| crystal | space group | case | method | result | experiment |
|---|---|---|---|---|---|
| cubic HfO2 | Fm-3m | - | SCAN | average volume per atom 10.5 A^3/atom | volume 11.15 Å³/atom (diffraction) |
| SnGeSi | C2/m, No. 12 | +0.5% biaxial strain in the (001) plane | DFT (PBEsol) | cell length a 13.86 Å; b-axis lattice constant 4.139 Å; unit cell dimension c 5.875 Å; crystallographic density Dx 4.778 g/cm³; average nearest-neighbor distance ⟨dNN⟩ 2.468 Å; minimum distance from Si to its nearest neighbors 2.355 Å | - |
| Hf2ZrV2S10 | R3m | - | DFT (PBEsol) | E_form -1.01 eV atom⁻¹ | - |
| zincblende aluminum phosphide | - | - | DFT (PBE) | hole conductivity effective mass (directional harmonic mean) 0.344 m₀ | - |
| TiTa | Cmmm, No. 65 | +3% biaxial strain in the (001) plane, other dimensions held | DFT (PBEsol) | average nearest-neighbor distance ⟨dNN⟩ 2.835 Å; minimum distance from Ti to its nearest neighbors 2.835 Å; maximum first-shell bond length around titanium 2.891 Å | - |
| ScPb2TaO6 | Pmm2, No. 25 | - | LAK | electron effective mass m* 0.34 m₀ | - |
| BaFeV2O7 | Pmn21, No. 31 | - | r2SCAN meta-GGA | highest spin magnetic moment among all atomic sites 3.940 Bohr magnetons | - |
| VHfTaC3 | P-3m1, No. 164 | +0.8% uniaxial strain along [0001] | DFT (PBE) | average transverse strain -0.193 % | - |